Calculations on MgCd2MnS4 (space group Pm, monoclinic) with GGA-PBEsol yield a magnetic moment per atom of 0.62 μ_B/atom.
Calculations on CoPd (space group Pm-3m, cubic) with GGA-PBE yield a magnetic moment per atom of 1.13 μ_B/atom. In the lab, CoPd (alloy, Fm-3m) shows a saturation moment per atom of 1.165 μB (magnetic induction).
Calculations on Fe2PtNi2 (space group I4mm, tetragonal) with rSCAN yield a magnetic moment per atom of 1.50 μ_B/atom.
With rev-vdW-DF2, we obtain for CuGe2Sn3O6 (space group P4mm, tetragonal) a magnetic moment per atom of 0.01 μ_B/atom.
Calculations on Ba2CoWO6 (space group Fm-3m, cubic) ((001) biaxial strain, ε = -0.75%) with GGA-PBE yield a magnetic moment per atom of 0.30 μ_B/atom. When unstrained Ba2CoWO6 (Fm-3m) is measured, the saturation moment per atom is 0.21 μB (in a saturating field, 1.6 K, pulsed-field magnetization).
With GGA-PBE, we obtain for BaCo2As2 (space group I4/mmm, tetragonal) ((001) biaxial strain, ε = +4.5%) a magnetic moment per atom of 0.23 μ_B/atom.
Calculations on NiHfO3 (space group R3c, rhombohedral) with revPBE yield a magnetic moment per atom of 0.00 μ_B/atom.
Calculations on TaTiN2 (space group P-6m2) with HSE06+D3(BJ) yield a magnetic moment per atom of 0.24 μ_B/atom.
Calculations on La2NiSnO6 (space group P21/c) (spins alternating (001) planes) with r²SCAN+rVV10 yield a magnetic moment per atom of 0.00 μ_B/atom.
With WC, we obtain for CoPt3AgCd3 (space group P4mm, tetragonal) a magnetic moment per atom of 0.21 μ_B/atom.
With GGA-PBE, we obtain for alpha-quartz-type iron phosphate (remark: not the ground state) a magnetic moment per atom of 0.83 μ_B/atom.
With GGA-PBEsol, we obtain for chromium niobate (space group I-4m2, tetragonal) ((110) biaxial strain, ε = +1%) a magnetic moment per atom of 0.49 μ_B/atom.
With r²SCAN, we obtain for FeNiW2O8 (space group C2/m, monoclinic) a magnetic moment per atom of 0.50 μ_B/atom.
With DFT-LDA, we obtain for Fe3Ni3Se8 (space group C2/m, monoclinic) ((001) biaxial strain, ε = -3%) a magnetic moment per atom of 0.07 μ_B/atom.
With DFT-LDA, we obtain for ZrV2SSe5 (space group P3m1, trigonal) ((0001) biaxial strain, ε = -1.2%) a magnetic moment per atom of 0.13 μ_B/atom.
Calculations on TiSiN (space group I41md, tetragonal) ((001) biaxial strain, ε = +1.6%) with GGA-PBE yield a magnetic moment per atom of 0.22 μ_B/atom.